DFT results

At the PBE+U level, monoclinic Fe2Sr2GeO7 (P2_1) shows a ΔEf of -2.42 eV per atom.

At the rev-vdW-DF2 level, a 2D sheet of Mo2SSe3 (+4% uniaxial strain along the shortest lattice vector) shows a min. optical phonon freq. at Γ (imag. as negative) of 114.7 cm⁻¹.

According to DFT (PBE), wurtzite ZnO has a mean atomic volume of 12.3 Å^3/atom. Experiment gives it a volume of 11.90 Å³/atom (298 K, diffraction).

At the PBE+U level, YMn2NbO6 (P21/c) shows a magnetization M of 0.00 Bohr magnetons per atom.